Calculated properties

Calculations on tetragonal C2FeSc (#129) with PET-OMat-S (machine-learned potential) yield a cell volume per atom of 10.2 Å³ per atom.

Calculations on rhombohedral F6GeK2Mn (#148) (+1% (0001) biaxial strain) with r²SCAN yield a cell volume per atom of 15.6 Å³ per atom.

Calculations on monoclinic B3Ca5FO9 (#8) (+4.5% shear deformation between [100] and [010]) with r²SCAN yield a strong-absorption onset (α = 10 μm⁻¹) of 6.814 eV, a reflectivity R(λ = 589 nm) of 6.675 %, a refractive index n (λ = 589 nm) of 1.697, an absorption index k at 589 nm of 0.000, a refractive index n (λ = 193 nm) of 2.073 and an absorption index k at 193 nm of 0.091.

Calculations on rhombohedral AsBrSr2 (#166) with r²SCAN yield a Debye temperature ΘD from the average sound velocity of 221.3 K.

With GFN1-xTB (tight binding), we obtain for orthorhombic Se4WZr (#35) (remark: doubtful: it relaxed to a cell whose proportions differ from the given one's by over 8%) a near-Fermi-level density of states (DOS, window half-width ≈ 0.2 eV) of 0.504 states/eV per atom.

Calculations on C2H3CuClN (P21/m) (on the lattice of C2H3AuClN) with rev-vdW-DF2 yield a strong-absorption onset (α = 10 μm⁻¹) of 3.365 eV, a reflectivity R(λ = 589 nm) of 10.63 %, a refractive index n (λ = 589 nm) of 1.968, an absorption index k at 589 nm of 0.000, a refractive index n (λ = 193 nm) of 2.090 and an absorption index k at 193 nm of 0.449.

With PET-OMat-S (machine-learned potential), we obtain for trigonal Al6As7In2P (#156) an enthalpy of formation of -0.41 eV atom⁻¹.

With HSE06, we obtain for orthorhombic AlAsIn3P3 (#38) (remark: doubtful: it includes the strain energy of another functional's geometry) an enthalpy of formation of -0.40 eV atom⁻¹.

Calculations on trigonal Bi4Se7Si (#164) (-4.5% (0001) biaxial strain) with SCAN0 yield a calculated band-gap energy of 1.29 eV.

Calculations on C6H4F8N2O6 (P-1) with r2SCAN+rVV10 yield a cell volume per atom of 10.1 Å³ per atom. In experiments on C6H4F8N2O6 (P-1), the volume is 11.69 Å³/atom (293 K, diffraction).

With HSE06, we obtain for orthorhombic GeSi8Sn (#44) a calculated smallest direct gap of 0.827 eV.

With PBEsol, we obtain for cubic Cl3CsSn a calculated band-gap energy of 0.50 eV. Measurements on Cl3CsSn (Pm-3m) find a band gap of 2.83 eV (cubic perovskite, powder, 300 K, UV-visible diffuse reflectance).

With LDA, we obtain for cubic AlCuF4 (#215) (external pressure of 6 GPa) a cell volume per atom of 12.0 Å³ per atom.

With PET-OMat-S (machine-learned potential), we obtain for orthorhombic Au6BiCd (#25) a cell volume per atom of 19.9 Å³ per atom.

With WC, we obtain for rhombohedral C2LiNiO6 (#148) (remark: doubtful: it includes the strain energy of another functional's geometry) an enthalpy of formation of -1.37 eV atom⁻¹.

With MACE-MPA-0 (machine-learned potential), we obtain for CrPd2Au6 (C2/m) a bulk modulus B of 140 GPa.

Calculations on M'-type O4TaY (+3.6% shear deformation between [010] and [001]) with AM05 yield a mh* (harmonic average over directions) of 1.923 m₀.

Calculations on orthorhombic Ga2MoTi3 (#65) with PBEsol yield an enthalpy of formation of -0.48 eV atom⁻¹.

With PBEsol, we obtain for rhombohedral Ca3NiO4 (#167) a net spin moment of 0.25 μ_B/atom.

With PBEsol+U, we obtain for monoclinic AuO5PZr (#15) (same cell size and shape as AgZrPO5) a calculated smallest direct gap of 2.033 eV.

With HSE06, we obtain for rhombohedral Br2CsI4Rb (#166) a cell volume per atom of 46.6 Å³ per atom.

Calculations on tetragonal CoSn2 (#140) with vdW-DF2 yield a cell volume per atom of 20.9 Å³ per atom. When it is measured, the volume is 18.42 Å³/atom (diffraction).

Calculations on cubic CoSiTi (#216) with r2SCAN+rVV10 yield an enthalpy of formation of -0.55 eV atom⁻¹.

With HSE06, we obtain for tetragonal GeO4Sn (#82) a single-crystal elastic constant C33 of 31.81 GPa, a single-crystal elastic constant C44 of 11.93 GPa, a longitudinal sound speed in the polycrystalline material of 3.217 km s⁻¹, a polycrystalline transverse sound velocity of 1.852 km s⁻¹ and a Debye temperature ΘD from the average sound velocity of 227.2 K.